Calculated properties

compound & space group & system & functional & remark & theoretical band gap [eV] & measured \\
\hline
LuNi2 Laves phase & Fd-3m & +1.6% uniaxial strain along [001], other dimensions held & DFT (PBE) & - & 0.00 & - \\
BiNa$_{3}$O$_{4}$ & #65 & -2.4% biaxial strain in the (001) plane, other dimensions held & HSE06@PBE & - & 2.41 & unstrained BiNa3O4 (monoclinic, P2/c): band gap 2.61 eV (powder) \\
lithium gallium disulfide & #4 & +2.4% uniaxial strain along [100] & DFT (PBEsol) & - & 2.28 & unstrained LiGaS2 (Pna21): band gap 3.93 eV (300 K, optical absorption) \\
YMgKN$_{2}$ & #115 & - & HSE06@PBE & - & 2.03 & - \\
AlB4N5 & Cm & at 8 GPa & HSE06@PBE & - & 3.32 & - \\
ordered ZnSe$_{0.4}$Te$_{0.6}$ & #8 & - & HSE06@PBE & - & 1.71 & - \\
ordered W$_{0.5}$Mo$_{0.5}$S$_{2}$ & #164 & - & PBE+D3(BJ) & - & 0.79 & W0.5Mo0.5S2 (alloy, P63/mmc): band gap 1.4 eV (photoluminescence at ambient conditions) \\
Co$_{2}$Pd$_{4}$Si$_{3}$ & #38 & - & DFT-LDA & - & 0.00 & - \\
HfV2O6 & C222 & - & vdW-DF-C09 & - & 0.00 & - \\
CdCaGeP$_{2}$ & #186 & +2% uniaxial strain along [11-20] & r2SCAN meta-GGA & doubtful: so small a gap may close between the k-points & 0.04 & - \\
YLa$_{3}$O$_{6}$ & #6 & -1% biaxial strain in the (001) plane & HSE06@PBE & - & 5.51 & - \\
ordered Ge$_{0.25}$Si$_{0.75}$O$_{2}$ & #150 & +1% biaxial strain in the (0001) plane & HSE06@PBE & - & 6.40 & - \\